* MgZn2O3 (space group P3m1), at 8 GPa: GW (G₀W₀@PBE) calculated minimum vertical band gap 2.890 eV; vs measured: MgZn2O3 (alloy, P63mc): band gap = 3.99 eV (film, optical transmission)
* Ca₂TiSiO₆ (space group #123), +1% uniaxial strain along [110]: DFT-LDA calculated minimum vertical band gap 2.348 eV
* PbCdSn₂S₄ (space group #12): GGA-PBE calculated minimum vertical band gap 0.715 eV
* BaPbHf₂O₆ (space group #8): HSE06@PBE calculated minimum vertical band gap 5.149 eV
* yttrium scandate (space group #194), +2.4% biaxial strain in the (10-10) plane: HSE06 hybrid DFT calculated minimum vertical band gap 4.858 eV
* KNbO3 (space group Amm2), started as Amm2: GGA-PBE calculated minimum vertical band gap 3.072 eV
* CaCdBr₄ (space group #10): PBE+D4 calculated minimum vertical band gap 2.996 eV
* cubic perovskite sodium tantalate, +4.5% shear strain between [110] and [001]: WC calculated minimum vertical band gap 2.890 eV; vs measured: unstrained NaTaO3 (orthorhombic perovskite, Pnma): band gap = 4.0 eV
* platinum(II) sulfide (space group #131), +1.5% biaxial strain in the (100) plane: r2SCAN meta-GGA calculated minimum vertical band gap 0.585 eV; vs measured: unstrained PtS (tetragonal, B17, P42/mmc): optical gap = 0.8 eV (polycrystal)
* Ca₅OS₄ (space group #139), on the lattice of Pb5OS4: DFT-LDA calculated minimum vertical band gap 2.109 eV
* Zn₂SeTe (space group #156): PBE0 calculated minimum vertical band gap 1.806 eV; vs measured: ZnSe0.5Te0.5 (alloy, F-43m): band gap = 2.12 eV
* W₄SSe₇ (space group #6), +1% biaxial strain in the (001) plane: GFN1-xTB (tight binding) calculated minimum vertical band gap 1.597 eV
* tetragonal perovskite PTO, +3.6% uniaxial strain along [001], other dimensions held: GGA-PBEsol (remark: doubtful: it relaxed to a cell whose proportions differ from the given one's by over 8%) calculated minimum vertical band gap 2.570 eV
* SnSi₄ (space group #160), +2.4% biaxial strain in the (0001) plane: r2SCAN+SOC calculated minimum vertical band gap 0.255 eV
* LaYSc₂O₆ (space group #164), +2.25% biaxial strain in the (0001) plane, other dimensions held: GGA-PBE calculated minimum vertical band gap 3.300 eV
* Sc₅InN₆ (space group #10): PBEsol0 calculated minimum vertical band gap 2.211 eV
* alpha-zirconium nitride bromide, +0.8% biaxial strain in the (001) plane: DFT-LDA calculated minimum vertical band gap 1.636 eV
* In₂GaAlP₄ (space group #115), on the lattice of In2GaAlAs4: HSE06 hybrid DFT calculated minimum vertical band gap 1.055 eV
* wurtzite cadmium sulphide, +2% uniaxial strain along [11-20]: PBE0@PBE calculated minimum vertical band gap 2.803 eV; vs measured: unstrained CdS (greenockite, P63mc): band gap = 2.4 eV
* AgCdVO4 (space group Pnma): HSE06 hybrid DFT calculated minimum vertical band gap 3.534 eV
* HfZr₄O₁₀ (space group #139), -0.75% biaxial strain in the (001) plane: GGA-PBE calculated minimum vertical band gap 3.589 eV
* InAl₃As₄ (space group #215), +2.25% uniaxial strain along [001]: B3LYP calculated minimum vertical band gap 2.291 eV
* nitratine (NaNO3) (space group R-3c): GGA-PBEsol calculated minimum vertical band gap 3.453 eV
* InGa₄AlN₆ (space group #8), +2% biaxial strain in the (010) plane: HSE06@PBE calculated minimum vertical band gap 2.430 eV
* Al₅P₄As (space group #82): LDA (VWN) calculated minimum vertical band gap 1.841 eV
* lead tetrafluoride (space group #139), at 4 GPa: HSEsol calculated minimum vertical band gap 3.884 eV
* spinel CdGa2O4 (space group Fd-3m), +2% uniaxial strain along [110], other dimensions held: HSE06@PBE calculated minimum vertical band gap 2.874 eV; vs measured: unstrained CdGa2O4 (Fd-3m): band gap = 3.5 eV (powder, diffuse reflectance)
* rutile-type silica: GGA-PBEsol calculated minimum vertical band gap 5.021 eV; vs measured: optical gap = 8.75 eV (single crystal, 290 K, optical absorption threshold)
* calcium fluoride (space group #62): HSE06@PBE calculated minimum vertical band gap 9.614 eV; vs measured: CaF2 (Fm-3m): smallest direct gap = 12.1 eV (far-UV reflectance)
* lanthanum niobate (space group #88): GGA-PBEsol calculated minimum vertical band gap 4.111 eV; vs measured: LaNbO4 (monoclinic fergusonite, C2/c): band gap = 4.35 eV (powder, UV-vis diffuse reflectance)
* InGa2P2Sb (space group I-4m2): HSE06 hybrid DFT calculated minimum vertical band gap 0.939 eV
* GeSi₃ (space group #11), at 1.5 GPa: GGA-PBE calculated minimum vertical band gap 0.273 eV